First-principles data

crystal & symmetry & experimental value & method & volume [Å³/atom] \\
\hline
ThCo2 & P6/mmm & - & r2SCAN & 17.6 \\
rutile TiO2 & - & volume = 10.40 Å³/atom (diffraction) & LDA & 10.1 \\
orthorhombic MgSiN2 & Pna21 & - & PET-OMat-S+D3(BJ) (machine-learned potential) & 10.6 \\
Zn5S4Se & Imm2 & - & Stillinger-Weber (force field) & 20.5 \\